Compound	Space group	System	Functional	Remark	Result	experiment
ScPdSi	P-6m2	-	PET-OMAD-S (machine-learned potential)	-	V/N 16.2 Å^3/atom	-
TaNbV$_{2}$Al$_{2}$	No. 44	-	DFT (PBEsol)	-	electronic DOS in a window of about ±0.4 eV centered on the Fermi energy 0.861 states/eV per atom; ω$_{max}$(Γ) of the simulation cell 519.5 cm⁻¹; ΔH$_{mix}$ relative to TaVAl (Imma) and NbVAl (Imma) 2.022 meV atom⁻¹	-
Zr$_{5}$Si	No. 155	-	LDA+SOC	-	electronic DOS in a window of about ±0.2 eV centered on the Fermi energy 1.017 states/eV per atom	-
Ga$_{2}$AlN$_{3}$	No. 164	-	HSE03	-	calculated minimum vertical band gap 3.794 eV	Ga2AlN3 (alloy, P63mc): band gap = 4.09 eV (film, photoluminescence peak)
LiCaN	No. 131	-	DFT (PBEsol)	-	lowest ω$_{opt}$(Γ) (< 0 if imaginary) 180.3 cm⁻¹	-
In6GaN2As5	R3m	-	r2SCAN meta-GGA	-	V/N 24.0 Å^3/atom	-
Cd3ZnSe4	R3m	-	HSE06 hybrid DFT	-	lowest ω$_{opt}$(Γ) (< 0 if imaginary) 30.50 cm⁻¹	-
BaSrS$_{2}$O$_{8}$	No. 148	at 5 GPa	HSE06+BSE	-	lowest direct exciton binding energy 1.068 eV; energy of the first bright exciton 7.218 eV; refractive index at 589 nm including excitonic effects 1.734	-
TiP2O6F2	P-3m1	-	HSE06+D3	-	calculated minimum vertical band gap 4.128 eV	-
Zr$_{2}$CSn	No. 166	-	HSE06 hybrid DFT	without LO-TO splitting	ω$_{max}$(Γ) 581 cm⁻¹	-
PtPd$_{2}$Mg	No. 123	-	PET-OMAD-S (machine-learned potential)	-	V/N 14.9 Å^3/atom	-
InAlPSb	Pmm2	-	r2SCAN meta-GGA	-	a-axis length 4.212 Å; cell length b 4.285 Å; length of lattice vector c 6.040 Å; crystallographic density D$_{x}$ 4.486 g/cm³; average nearest-neighbour interatomic distance 2.530 Å; minimum first-shell coordination distance d$_{min}$ of Sb 2.640 Å	-
InAl$_{2}$BP$_{4}$	No. 160	-	HSE06 hybrid DFT	-	calculated bandgap 0.86 eV	-
NbCo$_{2}$Al$_{3}$	No. 123	-	DFT (PBEsol)	-	electronic DOS in a window of about ±0.4 eV centered on the Fermi energy 0.534 states/eV per atom	-
Cu$_{3}$S$_{2}$	No. 155	on the lattice of Pd3S2	rSCAN	-	electronic DOS in a window of about ±0.2 eV centered on the Fermi energy 1.047 states/eV per atom	-
K$_{2}$PdH$_{2}$	No. 139	-	r2SCAN meta-GGA	-	calculated minimum vertical band gap 1.480 eV	-
Al$_{7}$P$_{2}$Sb$_{5}$	No. 160	-	HSE06 hybrid DFT	-	calculated bandgap 0.92 eV	-
In$_{4}$SnO$_{8}$	No. 12	-2.4% uniaxial strain along [001], other dimensions held	r2SCAN meta-GGA	-	E$_{strain}$ 5.187 meV atom⁻¹; stress along the uniaxial loading direction (positive for tension) -4.749 GPa	-
ZrS$_{2}$	No. 166	-3% biaxial strain in the (0001) plane	r2SCAN+D3(BJ)	-	strain along the (0001) plane normal 1.653 %	-
FrNa2AsSe4	I-42m	-	r2SCAN meta-GGA	-	lowest ω$_{opt}$(Γ) (< 0 if imaginary) 27.85 cm⁻¹; average ε$_{∞}$ 4.111; isotropically averaged refractive index n(λ → ∞) 2.028	-
Sr$_{2}$CuGe	No. 38	-	HSE06 hybrid DFT	-	electronic DOS in a window of about ±0.2 eV centered on the Fermi energy 0.496 states/eV per atom; mean carrier speed at the Fermi energy 4.115 10⁵ m/s	-
In5Al2As5P2	R3m	-	PET-MAD-S 1.6 (machine-learned potential)	-	lowest ω$_{opt}$(Γ) (< 0 if imaginary) 28.26 cm⁻¹; average lattice thermal conductivity at room temperature 16.77 W m-1 K-1; lattice contribution to the thermal conductivity normal to the c axis at room temperature 18.64 W m-1 K-1; c-axis κ$_{lat}$ at room temperature 13.02 W m-1 K-1; isotopically pure lattice thermal conductivity κ$_{pure}$ at room temperature, averaged over x, y and z 16.79 W m-1 K-1	-
CoPtAl$_{2}$	No. 4	-	DFT (PBEsol)	-	magnetization M 0.15 μ_B/atom	-
Rh3Zn	Pm-3m	-	HSE06 hybrid DFT	-	heat of formation -0.19 eV per atom	-
MgZn$_{4}$S$_{4}$Se	No. 160	+3% biaxial strain in the (0001) plane	SOGGA	-	V/N 21.1 Å^3/atom	-
Cs$_{2}$Pb$_{2}$I$_{2}$Cl$_{3}$Br	No. 38	+5.4% shear strain between [100] and [001]	PET-OMat-S (machine-learned potential)	-	lowest ω$_{opt}$(Γ) (< 0 if imaginary) 19.20 cm⁻¹	-
SnGe$_{2}$SiSe$_{8}$	No. 81	-	MACE-MPA-0 (machine-learned potential)	without LO-TO splitting	ω$_{max}$(Γ) 377 cm⁻¹	-
CuBC$_{4}$N$_{4}$	No. 215	-	SevenNet-0 (machine-learned potential)	-	heat of formation 0.13 eV per atom	-
Ca$_{2}$Pd$_{2}$Zn	No. 71	-	PET-OMAD-S (machine-learned potential)	-	lowest ω$_{opt}$(Γ) (< 0 if imaginary) 91.54 cm⁻¹	-
Mg$_{3}$Zn$_{2}$Ag$_{3}$	No. 189	-	AM05	-	V/N 17.5 Å^3/atom	-
Ni$_{2}$HfAs$_{2}$	No. 164	-	PET-OMat-S (machine-learned potential)	-	bulk modulus B$_{0}$ 138 GPa	-
CsRb$_{2}$TaPo$_{4}$	No. 121	-	DFT (PBEsol)	without LO-TO splitting	ω$_{max}$(Γ) 178 cm⁻¹	-